DFT results

r2SCAN gives FeNi2Se2 (Ibam, no. 72) a maximum local moment m_max of 3.00 Bohr magnetons, a saturation magnetization of 0.00 T, a magnitude of the spin polarisation of the Fermi-level density of states of 0.0 % and a magnetic energy difference ΔE = E_other − EFM (lowest-energy other order) of -24.4 meV per magnetic atom.
PBE predicts that MnZn2As2 (P-3m1) has a maximum local moment m_max of 4.15 Bohr magnetons, a saturation magnetization of 0.00 T, a magnitude of the spin polarisation of the Fermi-level density of states of 0.0 % and a magnetic energy difference ΔE = E_other − EFM (lowest-energy other order) of -60 meV per magnetic atom.
r2SCAN gives F6NaU (Fm-3m, no. 225) (remark: the magnetic order is undecided) a maximum local moment m_max of 0.87 Bohr magnetons, a saturation magnetization of 0.07 T and a magnetic energy difference ΔE = E_other − EFM (lowest-energy other order) of 0.0 meV per magnetic atom.
r2SCAN gives URhGa2 (Cmcm) (remark: the magnetic order is undecided) a maximum local moment m_max of 2.06 Bohr magnetons, a saturation magnetization of 0.00 T, a magnitude of the spin polarisation of the Fermi-level density of states of 0.0 % and a magnetic energy difference ΔE = E_other − EFM (lowest-energy other order) of -1 meV per magnetic atom.
PBE predicts that LiNi7 (Fm-3m) has a maximum local moment m_max of 0.60 Bohr magnetons, a saturation magnetization of 0.52 T, a magnitude of the spin polarisation of the Fermi-level density of states of 69 % and a magnetic energy difference ΔE = E_other − EFM (lowest-energy other order) of 34 meV per magnetic atom.
r2SCAN gives InMgTh (P-62m, no. 189) a maximum local moment m_max of 0.17 Bohr magnetons, a saturation magnetization of 0.00 T, a magnitude of the spin polarisation of the Fermi-level density of states of 0.0 % and a magnetic energy difference ΔE = E_other − EFM (lowest-energy other order) of -4.1 meV per magnetic atom.
r2SCAN predicts that B2 CoAl (Pm-3m) has a maximum local moment m_max of 0.59 Bohr magnetons, a saturation magnetization of 0.00 T, a magnitude of the spin polarisation of the Fermi-level density of states of 0.0 % and a magnetic energy difference ΔE = E_other − EFM (lowest-energy other order) of -21 meV per magnetic atom.
r2SCAN predicts that TlLaMnO4 (P4/nmm) (remark: the magnetic order is undecided) has a maximum local moment m_max of 2.32 Bohr magnetons, a saturation magnetization of 0.33 T, a magnitude of the spin polarisation of the Fermi-level density of states of 100 % and a magnetic energy difference ΔE = E_other − EFM (lowest-energy other order) of 0.0 meV per magnetic atom.
r2SCAN predicts that Ca3EuH8 (Cmmm, no. 65) (remark: the magnetic order is undecided) has a maximum local moment m_max of 6.55 Bohr magnetons, a saturation magnetization of 0.49 T, a magnitude of the spin polarisation of the Fermi-level density of states of 81 % and a magnetic energy difference ΔE = E_other − EFM (lowest-energy other order) of 1 meV per magnetic atom.
r2SCAN predicts that Al5Mn8Nb3 (I4/mmm, no. 139) has a maximum local moment m_max of 3.32 Bohr magnetons, a saturation magnetization of 1.09 T, a magnitude of the spin polarisation of the Fermi-level density of states of 13 % and a magnetic energy difference ΔE = E_other − EFM (lowest-energy other order) of 88 meV per magnetic atom.
r2SCAN+U predicts that Fe2Li3NiO6 (P-1, no. 2) has a maximum local moment m_max of 3.96 Bohr magnetons, a saturation magnetization of 0.00 T and a magnetic energy difference ΔE = E_other − EFM (lowest-energy other order) of -6 meV per magnetic atom.
r2SCAN predicts that CoCuO6Te2 (P2_1/c, no. 14) has a maximum local moment m_max of 2.56 Bohr magnetons, a saturation magnetization of 0.00 T and a magnetic energy difference ΔE = E_other − EFM (lowest-energy other order) of -4 meV per magnetic atom.
r2SCAN predicts that As4Eu2IrRh3 (P-4m2, no. 115) has a maximum local moment m_max of 6.88 Bohr magnetons, a saturation magnetization of 0.00 T, a magnitude of the spin polarisation of the Fermi-level density of states of 0.0 % and a magnetic energy difference ΔE = E_other − EFM (lowest-energy other order) of -27.2 meV per magnetic atom.
r2SCAN gives Mn6NdSn6 (Immm, no. 71) (remark: 4f moments left out) a maximum local moment m_max of 3.82 Bohr magnetons, a saturation magnetization of 0.95 T, a magnitude of the spin polarisation of the Fermi-level density of states of 28 % and a magnetic energy difference ΔE = E_other − EFM (lowest-energy other order) of 9 meV per magnetic atom. Measurements on Mn6NdSn6 (Immm) find a saturation moment per atom of 1.154 μB (2 K, magnetization isotherms).
r2SCAN predicts that H6MgMnV (P4/nmm, no. 129) has a maximum local moment m_max of 1.86 Bohr magnetons, a saturation magnetization of 0.38 T, a magnitude of the spin polarisation of the Fermi-level density of states of 100 % and a magnetic energy difference ΔE = E_other − EFM (lowest-energy other order) of 13 meV per magnetic atom.
PBE gives Mn4Mo3O13 (I-42m, no. 121) a maximum local moment m_max of 3.75 Bohr magnetons, a saturation magnetization of 0.00 T and a magnetic energy difference ΔE = E_other − EFM (lowest-energy other order) of -92 meV per magnetic atom.
r2SCAN predicts that CoLa2O2Se2 (P4_2/nmc, no. 137) has a maximum local moment m_max of 2.26 Bohr magnetons, a saturation magnetization of 0.00 T and a magnetic energy difference ΔE = E_other − EFM (lowest-energy other order) of -106 meV per magnetic atom.
r2SCAN+rVV10 predicts that Cl6Cs2LiW (Fm-3m, no. 225) has a maximum local moment m_max of 1.80 Bohr magnetons, a saturation magnetization of 0.00 T and a magnetic energy difference ΔE = E_other − EFM (lowest-energy other order) of -9 meV per magnetic atom.
r2SCAN+U gives HeCoF3 (P4/mbm) a maximum local moment m_max of 3.09 Bohr magnetons, a saturation magnetization of 0.00 T and a magnetic energy difference ΔE = E_other − EFM (lowest-energy other order) of -215 meV per magnetic atom.
r2SCAN+U gives F6Fe2Sr (Fddd, no. 70) a maximum local moment m_max of 3.49 Bohr magnetons, a saturation magnetization of 0.70 T and a magnetic energy difference ΔE = E_other − EFM (lowest-energy other order) of 1 meV per magnetic atom.
r2SCAN+rVV10 predicts that BrISc (I4/m, no. 87) has a maximum local moment m_max of 0.56 Bohr magnetons, a saturation magnetization of 0.00 T and a magnetic energy difference ΔE = E_other − EFM (lowest-energy other order) of -3 meV per magnetic atom.
PBE predicts that MgVNi2Sb2 (I-42d) has a maximum local moment m_max of 1.36 Bohr magnetons, a saturation magnetization of 0.00 T, a magnitude of the spin polarisation of the Fermi-level density of states of 0.0 % and a magnetic energy difference ΔE = E_other − EFM (lowest-energy other order) of -2 meV per magnetic atom.
r2SCAN+U predicts that Li13Cr5O18 (C2/c) (remark: the magnetic order is undecided) has a maximum local moment m_max of 1.63 Bohr magnetons and a saturation magnetization of 0.27 T.
r2SCAN gives LaMnNi4 (P6_222, no. 180) (remark: the magnetic order is undecided) a maximum local moment m_max of 3.65 Bohr magnetons, a saturation magnetization of 0.22 T, a magnitude of the spin polarisation of the Fermi-level density of states of 20 % and a magnetic energy difference ΔE = E_other − EFM (lowest-energy other order) of 0.0 meV per magnetic atom. In the lab, LaMnNi4 (alloy, P6/mmm) shows an ordered moment of 3.25 μB (for Mn, 30 K, neutron powder diffraction).